First-principles data

[r²SCAN+rVV10] Ni2CuSn (I4/mmm), -1% biaxial strain in the (001) plane: volume = 13 Å³ per atom; vs measured: unstrained Ni2CuSn (Fm-3m): volume 13.05 Å³/atom (diffraction)
[HISS+SOC] AgIn₃Sb₂Te₂ (#115), +3% biaxial strain in the (001) plane: volume = 35 Å³ per atom
[GFN1-xTB (tight binding)] ordered Sn₀.₅Ge₀.₂₅Si₀.₂₅ (#42), -1% biaxial strain in the (100) plane (remark: doubtful: it relaxed to a cell whose proportions differ from the given one's by over 8%): volume = 28 Å³ per atom
[r²SCAN+D4] Rb₂Ca₂SbBi (#99), -1.5% uniaxial strain along [100]: volume = 41 Å³ per atom
[HSE06] AgCu2SbTe4 (I-42m): volume = 30 Å³ per atom
[r2SCAN] ordered Sr₀.₅Ca₀.₅S (#166), +3% biaxial strain in the (10-10) plane: volume = 26 Å³ per atom
[r2SCAN] NaRbTa₂S₄ (#164): volume = 19 Å³ per atom
[optB88-vdW] BaSrSbI (#160): volume = 43 Å³ per atom
[HISS] Ba₄Sc₄AsP₃ (#107): volume = 32 Å³ per atom
[r²SCAN+rVV10] Ti₄NiAg (#123): volume = 16 Å³ per atom
[rigid-ion Morse (force field)] ordered Mg₀.₂₅Zn₀.₇₅O (#65), -1.6% uniaxial strain along [100]: volume = 9 Å³ per atom
[SevenNet-0 (machine-learned potential)] GaB2P3 (P3m1): volume = 14 Å³ per atom